DFT results

Calculations on orthorhombic Y₂Si(001) in Cmcm with PBEsol yield an E_vac − EF of 3.37 eV.
Calculations on monoclinic BaAlBO₄ in Cm with r2SCAN yield a total magnetic moment per atom of 0.00 Bohr magnetons per atom.
With r²SCANh, we obtain for beta-NaFeO2-type zinc germanium nitride (spin-paired calculation) a volume per atom of 11.3 Å³/atom. Measurements on ZnGeN2 (Pna21) find a volume of 11.40 Å³/atom (diffraction).
Calculations on triclinic Y₂₄Cu₇RuO₄₈ in P1 with r²SCAN+U yield a volumetric mass density of 5.52 g cm⁻³ and a ΔE vs. competing phases of 56 meV/atom.
Calculations on Clᵢ in tetragonal Ag₂HgSiTe₄ in I4̄2m with a hydrogen-like model (on r²SCAN's band mass) (remark: a hydrogen-like estimate) yield a donor depth below Ec of 0.00 eV and a trap depth of the deepest defect level, relative to the nearest band edge of 0.00 eV.
Calculations on tetragonal Ag₂Au₃ in P4/m with r²SCAN+rVV10 yield a total magnetic moment per atom of 0.00 Bohr magnetons per atom.
With r2SCAN, we obtain for V(O)× in monoclinic MgIn₃Ru₄O₁₆ in P2 a vacancy-induced change in total magnetic moment of 0.28 μ_B.
Calculations on Pt2SeS in P-4m2 with r2SCAN yield a volumetric mass density of 10.34 g cm⁻³, a ΔE vs. competing phases of 23 meV/atom and a cohesive energy of 4.66 eV/atom.
With r2SCAN, we obtain for orthorhombic Cr₅Ga in Cmmm a shear modulus G of 114 GPa and a Young's modulus of 255 GPa.
With r²SCAN+U, we obtain for trigonal MgZnNiTi₃O₉(0001) in P3 an energy of adsorption Ead of H bound to an anion of 0.93 eV.
With HSE06, we obtain for trigonal FeSi₃₅C₃₆ in P3m1 a calculated bandgap of 0.00 eV.
With r2SCAN, we obtain for monoclinic terbium niobate in C2/c a volume per atom of 12.4 Å³/atom. Experimentally, it has a volume of 12.99 Å³/atom (296 K, diffraction).
With RPBE, we obtain for cubic Ta₃Al₂C(110) in P4₁32 a DFT-RPBE adsorption energy E_ads of O of -2.267 eV.
With r²SCAN+rVV10, we obtain for tetragonal BaNi₂Zn₉ in I4₁/amd a calculated bandgap of 0.00 eV.
With r2SCAN, we obtain for BiInO4 in Cmmm a shear modulus G of 65 GPa and a Young's modulus of 171 GPa.
With r2SCAN, we obtain for orthorhombic copper disulfide in Pnnm a volumetric mass density of 4.32 g cm⁻³, a ΔE vs. competing phases of 7 meV/atom, a cohesive energy of 3.46 eV/atom and a DOS at EF of 0.42 per eV per atom. Experiment gives CuS2 (pyrite type, Pa-3) a density of 4.24 g/cm³.